First-principles data

Calculations on Au2AgCsSe2 (#12) ((001) in-plane biaxial strain of -0.8%) with r2SCAN meta-GGA (remark: doubtful) yield a mean electron mass of 0.38 electron masses.
Calculations on Pb3Cd3Se2Te4 (#8) with r2SCAN meta-GGA yield an energy of formation of -0.51 eV per atom.
Calculations on Mg3ZnSTeSe2 (Amm2) with vdW-DF2 yield a bulk modulus of 41 GPa.
Calculations on MnCo4Al2Ga (Pmmm) with mBEEF (remark: doubtful) yield a density of states within about 0.2 eV of the Fermi level of 0.380 states/eV per atom, a spin polarisation near the Fermi level of 57.95 % and a largest spin moment on one atom of 3.388 μB.
With r2SCAN+D3(BJ), we obtain for C8H6Te2 (#14) (remark: doubtful) a mean electron mass of 1.99 electron masses.
Calculations on AuCu3-type Pd3Np with DFT (PBEsol) yield a lattice constant a of 4.076 Å, a density of 13.64 g/cm³ and a mean distance to the nearest neighbour of 2.882 Å. Experiment gives it a = 4.095 Å.
With r2SCAN meta-GGA, we obtain for Y2SiSe (#166) a density of 4.747 g/cm³, a mean distance to the nearest neighbour of 2.892 Å, a lattice constant a of 4.111 Å, a lattice constant c of 20.43 Å and a mean distance from the Y site to its 6 nearest neighbours of 2.922 Å.
Calculations on GaKBr6 (#1) (ε_[001] = -3%, uniaxial) with DFT (PBEsol) (remark: doubtful) yield a hole mass (harmonic mean over directions) of 2.450 m_e.
With DFT-LDA, we obtain for SnZn3Si2O8 (#12) (remark: doubtful: it includes the strain energy of another functional's geometry) an energy of formation of -2.09 eV per atom.
With r2SCAN meta-GGA, we obtain for GaZnY (#44) a lattice constant a of 4.346 Å, a lattice constant b of 7.342 Å, a lattice constant c of 7.535 Å, a density of 6.188 g/cm³ and a mean distance to the nearest neighbour of 2.705 Å.
Calculations on Na3Cu3As2Se2S6 (P1) with DFT (PBEsol) yield a volume of 21.8 Å³ per atom.
With DFT-LDA, we obtain for MnNF (Pmn21) (at 2 GPa) a density of states within about 0.2 eV of the Fermi level of 0.510 states/eV per atom and a largest spin moment on one atom of 1.800 μB.